Computed values

Ge2 O6 Sn1(001) (C2/c, No. 15), film 10.6 angstroms in thickness
functional: LAK
remark: doubtful: it includes the strain energy of another functional's geometry
surface energy: 1.5 J/m2

Mg1 O2 Zn1(11$\bar{2}$0) (P3m1, No. 156), film 4.9 angstroms in thickness
functional: PBE
calculated direct gap E$_g$,dir: 2.215 eV
experiment: Mg1 O2 Zn1 (alloy, P63mc): band gap 4.5 eV (film)

Al1 N2 Sc1(010) (Pmmn, No. 59), film 8.7 angstroms in thickness
functional: HSE06
calculated band-gap energy: 2.3 eV

Mo1 W1(001) (Imma, No. 74), film 13.3 angstroms in thickness
functional: r2SCAN
electron work function: 4.7 eV